Computed values

| compound | space group | functional | ΔEf [eV/atom] | experiment |
|---|---|---|---|---|
| C14 YOs2 | - | rVV10 | -0.32 | formation enthalpy = -74.4 kJ/mol, or -0.257 eV/atom (powder, direct synthesis calorimetry at 1473 K) |
| Heusler Ni2NbGa | Fm-3m | vdW-DF-cx | -0.37 | - |
| SmNbO4 | C2/c | B3LYP | -3.46 | - |
| LaNi | Cmcm | MACE-MPA-0 (a learned potential that was trained on PBE), at its own relaxed structure and not DFT's | -0.34 | formation enthalpy = -49.6 kJ/mol (CrB type) |